[HSE06] Ba2Sb2Se5 (#164): computed least direct gap = 0.76 eV
[PBE] Sc2RhPd (Fm-3m): density = 7.09 g/cm³, energy above competing phases = 13 meV/atom, cohesive energy = 5.36 eV/atom, states at Fermi level = 0.59 per eV per atom
[rev-vdW-DF2] KTlO (C2/m): magnetic moment = 0.00 μB per atom
[r2SCAN] KPtSi3 (#107): magnetic moment = 0.00 μB per atom
[PBE] sodium thioantimonate (#36): volume = 24.1 Å³ per atom; vs lab value: Na3SbS4 (P-421c): volume = 23.39 Å³/atom (diffraction)
[r²SCAN+rVV10] K3NbS2Te2 (#42): formation energy = -1.19 eV per atom
[HSE06] Li2SrBeF6 (F222): formation energy = -3.40 eV per atom
[r²SCAN+U] manganese tribromide (#167): volume = 27.1 Å³ per atom
[HSE06] lithium gallium hydride (#82): computed least direct gap = 6.80 eV
[PBE] zinc blende cobalt(II) oxide: density = 5.53 g/cm³, energy above competing phases = 171 meV/atom, cohesive energy = 4.79 eV/atom; vs lab value: CoO (CoO(I), NaCl structure, Fm-3m): density = 6.4 g/cm³; CoO (Fm-3m): cohesive energy = 911.8 kJ/mol, or 4.725 eV per atom (standard enthalpy of atomisation at 298 K)
[r²SCAN+U] Rb2CrF6 (P-3m1) (remark: the magnetic order is undecided): magnetic moment = 0.22 μB per atom
[r²SCAN+U] CoCuF6Mn (#15): magnetic moment = 0.78 μB per atom
[r²SCAN+rVV10] BaO4Sb2 (#56): density = 6.02 g/cm³, energy above competing phases = 60 meV/atom, cohesive energy = 4.71 eV/atom
[r2SCAN] RaGe (Cmcm): formation energy = -0.55 eV per atom
[r2SCAN] Co2O11Sr4Ti2 (#139): formation energy = -2.76 eV per atom
[r2SCAN] BFe2Mn (#82): formation energy = -0.16 eV per atom